{"compound": "Sn2ZrTiO6", "space_group": "P4mm", "method": "DFT-r2SCAN", "computed smallest valence-to-conduction band gap at the same k-point [eV]": 2.734}
{"compound": "rutile MgF2", "space_group": "P42/mnm", "system": "uniaxial [110] strain of +0.8%", "method": "DFT-r2SCAN", "computed smallest valence-to-conduction band gap at the same k-point [eV]": 7.765, "observed": "unstrained MgF2 (P42/mnm): optical gap 11.8 eV (single crystal, approximate one-photon absorption edge)"}
{"compound": "CdZn3S2Te2", "space_group": "Cmm2", "system": "+2% biaxial strain in the (010) plane", "method": "PBE+D3", "computed smallest valence-to-conduction band gap at the same k-point [eV]": 0.772}
{"compound": "ordered Ge0.25Si0.75O2", "space_group": "P321", "system": "under biaxial strain of -2% in the (0001) plane", "method": "DFT-PBEsol", "computed smallest valence-to-conduction band gap at the same k-point [eV]": 4.602}
{"compound": "Sr2ZrPbO6", "space_group": "P4/m", "system": "with the lattice vectors of Sr2ZrSnO6", "method": "DFT-PBEsol", "computed smallest valence-to-conduction band gap at the same k-point [eV]": 1.976}
{"compound": "CdZnS2", "space_group": "Pm", "system": "+1.5% biaxial strain in the (001) plane, other dimensions held", "method": "PBE+D3(BJ)", "computed smallest valence-to-conduction band gap at the same k-point [eV]": 1.335}
{"compound": "CuIn2SbS2", "space_group": "I-4m2", "method": "PBE0", "computed smallest valence-to-conduction band gap at the same k-point [eV]": 1.022}
{"compound": "Ba3NSb", "space_group": "Pm-3m", "system": "with the lattice vectors of Sr3NSb", "method": "PBE0", "computed smallest valence-to-conduction band gap at the same k-point [eV]": 0.780}
{"compound": "alpha-La2S3", "method": "DFT-PBEsol", "computed smallest valence-to-conduction band gap at the same k-point [eV]": 0.762, "observed": "La2S3 (γ, Th3P4-defect structure, I-43d): optical gap 2.9 eV"}
{"compound": "ordered Zr0.5Ti0.5O2", "space_group": "C2/m", "system": "under biaxial strain of +0.75% in the (010) plane", "method": "DFT-r2SCAN", "computed smallest valence-to-conduction band gap at the same k-point [eV]": 3.871, "observed": "unstrained Zr0.5Ti0.5O2 (alloy, Pbcn): band gap 3.65 eV (diffuse reflectance at room temperature)"}
{"compound": "Si3Ge2Sn", "space_group": "Imm2", "system": "+1% biaxial strain in the (001) plane, other dimensions held", "method": "HSE06@PBE", "computed smallest valence-to-conduction band gap at the same k-point [eV]": 0.758}
{"compound": "Zr3Si3N8", "space_group": "R3", "method": "DFT-PBE", "computed smallest valence-to-conduction band gap at the same k-point [eV]": 2.443}